First-principles data

- Li3Mn2Zn3 in P4mm: DFT (PBE) volume per atom 15 Å³ per atom
- PbGePAs in No. 160, at 8 GPa: PET-MAD-S 1.6+D3(BJ) (machine-learned potential) volume per atom 24 Å³ per atom
- BeZn3O4 in I-42m: DFT (PBEsol) volume per atom 10 Å³ per atom
- α′-NaV2O5, geometry optimized from Pmmn: MACE-MPA-0 (machine-learned potential) volume per atom 13 Å³ per atom; vs expt.: volume 12.12 Å³/atom (diffraction)